Task: estimate the MACE-MPA-0 (machine-learned potential) result for rutile titanium dioxide [P4₂/mnm] (at 4.5 GPa).
Answer: volume 10.4 Å3/atom
In experiments on TiO2 (P42/mnm) at ambient pressure, the volume is 10.40 Å³/atom (diffraction).

Task: estimate the SevenNet-0 (machine-learned potential) result for FeB-type titanium monosilicide (uniaxial strain ε = -3.6% along [010]).
Answer: volume 14.9 Å3/atom

Q: What does GGA-PBE give for Mg₂Pb₃Se₅ [I4/mmm] (uniaxial strain ε = +1.6% along [100])?
A: The volume is 27.1 Å3/atom.

Q: What does PET-OMat-S+D3(BJ) (machine-learned potential) give for CdZn2S3 [Imm2] (+1% biaxial strain in the (100) plane)?
A: The volume is 21.4 Å3/atom.

Task: estimate the PET-OMAD-S (machine-learned potential) result for hexagonal molybdenum disilicide.
Answer: volume 13.2 Å3/atom
As measured, MoSi2 (I4/mmm) has a volume of 13.42 Å³/atom (diffraction).

Task: estimate the PET-OMat-S+D3(BJ) (machine-learned potential) result for Zn2In2S5 [P-3m1].
Answer: volume 19.4 Å3/atom
In experiments on Zn2In2S5 (R3m), the volume is 22.00 Å³/atom (diffraction).

Task: estimate the PBE+D3 result for wurtzite BeTe [P63mc].
Answer: volume 22.3 Å3/atom

Q: What does DFT-LDA give for H₆LaNd [R3̄m] (biaxially strained by -0.75% in the (0001) plane)?
A: The volume is 9.5 Å3/atom.